monoclinic Cd₄Zn₂Se₃Te₃ [Cm, no. 8], uniaxial [010] strain of -3.6% by DFT (PBE) -> longest distance from Zn to its first shell of neighbours 2.683 Å, mean transverse strain 1.095 %
chalcopyrite AgAlSe₂ [I-42d, no. 122], under biaxial strain of -4.5% in the (100) plane, other dimensions fixed by DFT (PBE) -> mean distance to the nearest neighbour 2.418 Å, shortest distance from Ag to its first shell of neighbours 2.583 Å, longest distance from Ag to its first shell of neighbours 2.594 Å
WSiC2 [I-42d], -1% biaxial strain in the (001) plane by r2SCAN meta-GGA -> density of states within about 0.2 eV of the Fermi level 0.601 states/eV per atom
Ga5AlP5As [Cm] by MACE-MPA-0 (machine-learned potential) -> lowest optical phonon at the zone centre (negative if imaginary) 62.21 cm⁻¹
Na2ZnBr4 [Pnma], -1.6% biaxial strain in the (001) plane by DFT (PBEsol) -> electron effective mass 0.35 electron masses
rhombohedral ordered Ge₂Sn₀.₅Si₀.₅N₄ [R3m, no. 160] by r2SCAN meta-GGA -> hole mass (harmonic mean over directions) 0.731 m_e
tetragonal ReMn₂O₆ [P4₂/mnm, no. 136] by PBE+U -> lattice constant a 4.666 Å, lattice constant c 9.358 Å
HT-LiCoO₂ by DFT-LDA -> elastic constant C33 239.4 GPa, elastic constant C44 67.37 GPa, Poisson's ratio (Hill average) 0.263, longitudinal speed of sound in a polycrystal 7.524 km/s, transverse speed of sound in a polycrystal 4.267 km/s, elastic Debye temperature 718.9 K; vs measured: Poisson's ratio 0.24 (pulse-echo ultrasound), longitudinal speed of sound 6.961 km/s (polycrystal, 95% dense, ultrasonic pulse-echo), transverse speed of sound 4.088 km/s (polycrystal, 95% dense, ultrasonic pulse-echo)
SnSiGe2 [P3m1] by r2SCAN meta-GGA (remark: without LO-TO splitting) -> highest zone-center phonon 361 cm⁻¹
TaTiC2 [P4/mmm] by DFT (PBE) -> density of states within about 0.2 eV of the Fermi level 0.294 states/eV per atom, mean Fermi velocity 7.018 10⁵ m/s
HfNbO4 [I41/amd] by r2SCAN meta-GGA (remark: doubtful) -> density of states within about 0.4 eV of the Fermi level 0.628 states/eV per atom
Cu by DFT (PBEsol) -> volume 11.4 Å³ per atom; vs measured: volume 11.81 Å³/atom (diffraction)
Ba2ScNbO6 [P4/mmm] by revTPSS -> calculated band gap 0.53 eV
orthorhombic Mg₂SeSO₈ [Amm2, no. 38] by PBE+U -> electron effective mass 0.68 electron masses
monoclinic Sn₂CdSeTe₂ [P2₁/m, no. 11] by PET-OMat-S (machine-learned potential) -> formation energy -0.34 eV per atom
NiBiSbTe₄, sheet by DFT (PBEsol) (remark: doubtful) -> formation energy -0.06 eV per atom
CsCl-type YRh by r2SCAN meta-GGA (remark: doubtful) -> density of states within about 0.2 eV of the Fermi level 0.496 states/eV per atom, mean Fermi velocity 5.247 10⁵ m/s
In2PAs [P-4m2] by r2SCAN meta-GGA -> volume 27.1 Å³ per atom
tetragonal ordered BaZr₀.₅Ti₀.₅O₃ [P4/mmm, no. 123], at p = 2 GPa by rev-vdW-DF2 (remark: doubtful) -> electron effective mass 0.68 electron masses
SnCdSSe, sheet by DFT-LDA -> electron affinity 4.00 eV
tetragonal YC2 [I4/mmm], +3% biaxial strain in the (100) plane by DFT (PBE) -> lattice constant c 6.377 Å, density 4.293 g/cm³, mean distance to the nearest neighbour 1.717 Å, shortest distance from C to its first shell of neighbours 1.308 Å, longest distance from C to its first shell of neighbours 1.308 Å, strain normal to the (100) plane -1.657 %; vs measured: unstrained YC2 (I4/mmm): a = 3.677, c = 6.188 Å (diffraction); unstrained YC2 (tetragonal, I4/mmm): density 4.53 g/cm³
NaAuClI [Pmm2] by PBE+D3(BJ) -> hole mass (harmonic mean over directions) 1.111 m_e
SnSi3 [Pmn21] by DFT (PBE) (remark: doubtful: the gap is so narrow that the bands may be inverted) -> electron effective mass 0.30 electron masses
ZrPtSe₂Te₂, sheet by WC (remark: doubtful) -> electron affinity 4.55 eV